DFT results

DFT-PBEsol predicts that Cd2Zn2STe3 in Pm, No. 6 has a volume of 28.6 Å³/atom.
DFT-PBEsol predicts that K2BrI in P4/mmm, No. 123 has a volume of 39.5 Å³/atom.
DFT-PBE gives B1 ZrN (at 6 GPa) a volume of 11.9 Å³/atom. Measurements on ZrN (Fm-3m) at ambient pressure find a volume of 11.99 Å³/atom (diffraction).
CHGNet 0.3.0 (machine-learned potential) gives 2H-GaAs a volume of 24.1 Å³/atom. Experimentally, GaAs (F-43m) has a volume of 22.59 Å³/atom (diffraction).
DFT-PBEsol gives Sr3HfSnO7 in I4mm, No. 107 a volume of 14.3 Å³/atom.
DFT-PBE predicts that Ga3AlPAs3 in Cm, No. 8 has a volume of 22.9 Å³/atom.
DFT-PBEsol gives PtCu3Al4 in P4/mmm, No. 123 a volume of 13.4 Å³/atom.
DFT-r2SCAN predicts that B2 NiAl (at 1.5 GPa) has a volume of 11.6 Å³/atom. In the lab, NiAl (Pm-3m) at ambient pressure shows a volume of 11.96 Å³/atom (diffraction).
PBE+U gives Li4NbNi3O8 in R-3m, No. 166 a volume of 9.4 Å³/atom.
DFT (LDA) gives TiO2 in P3_221, No. 154 ((0001) in-plane biaxial strain of -0.75%) a volume of 15.0 Å³/atom. Experiment gives unstrained TiO2 (P42/mnm) a volume of 10.38 Å³/atom (diffraction).
MACE-MPA-0 (machine-learned potential) predicts that Ga2PAs in P3m1, No. 156 has a volume of 22.3 Å³/atom.
rSCAN predicts that AuSn2 in Fm-3m, No. 225 has a volume of 25.4 Å³/atom. When AuSn2 (Pbca) is measured, the volume is 23.72 Å³/atom (diffraction).
GFN1-xTB (tight binding) gives Sn3Ge2Si in P3m1, No. 156 a volume of 28.0 Å³/atom.
MACE-MPA-0 (machine-learned potential) gives MoN in P63/mmc (+1.6% uniaxial strain along [0001]) a volume of 10.0 Å³/atom. As measured, unstrained MoN (P63mc) has a volume of 10.01 Å³/atom (diffraction).
rigid-ion Morse (force field) predicts that GeSi2O6 in C2 (+1.2% biaxial strain in the (010) plane) has a volume of 14.1 Å³/atom.
optB88-vdW gives body-centered cubic K a volume of 61.9 Å³/atom. Experiment gives it a volume of 71.77 Å³/atom (66 K, diffraction).
PET-OMAD-S+D3(BJ) (machine-learned potential) gives InGa3N4 in Cm, No. 8 ((100) in-plane biaxial strain of +3%) a volume of 12.7 Å³/atom.
DFT-PBEsol predicts that HgZn in P-6m2, No. 187 has a volume of 19.0 Å³/atom.
DFT-r2SCAN gives NiAl2 in I4/mmm a volume of 13.1 Å³/atom.
DFT-PBEsol predicts that hcp Pt in P6_3/mmc, No. 194 has a volume of 15.1 Å³/atom. In experiments on Pt (Fm-3m), the volume is 15.08 Å³/atom (diffraction).
EAM (force field) gives FeCo3 in Pm-3m a volume of 11.3 Å³/atom.
SevenNet-0 (machine-learned potential) predicts that SnGeSi6 in P-42m, No. 111 (at 2 GPa) has a volume of 21.6 Å³/atom.
rev-vdW-DF2 gives AlB3N4 in P-6m2, No. 187 a volume of 10.7 Å³/atom.
SevenNet-l3i5 (machine-learned potential) gives LiFe2Tl in P6_3/mmc, No. 194 a volume of 15.1 Å³/atom.
DFT-PBEsol gives IrNiGe in P6_3/mmc, No. 194 a volume of 13.2 Å³/atom.
DFT-PBE predicts that AgIO3 in P63 has a volume of 17.8 Å³/atom. As measured, AgIO3 (Pca21) has a volume of 15.94 Å³/atom (diffraction).
MACE-MPA-0 (machine-learned potential) gives HfTi2N3 in I4/mmm a volume of 10.4 Å³/atom.
DFT (LDA) predicts that InGaAl2O6 in R3, No. 146 ((0001) in-plane biaxial strain of -2.4%) has a volume of 9.2 Å³/atom.
MACE-MPA-0 (machine-learned potential) gives Mn2Fe2PdNi3 in Pmmm a volume of 12.4 Å³/atom.
DFT-PBE predicts that K4InTaCl12 in R-3m has a volume of 30.4 Å³/atom.
SevenNet-0 (machine-learned potential) gives NaCa in P4/mmm, No. 123 a volume of 40.3 Å³/atom.
PBE+U gives Co2BiNO6 in Cmcm, No. 63 a volume of 12.0 Å³/atom.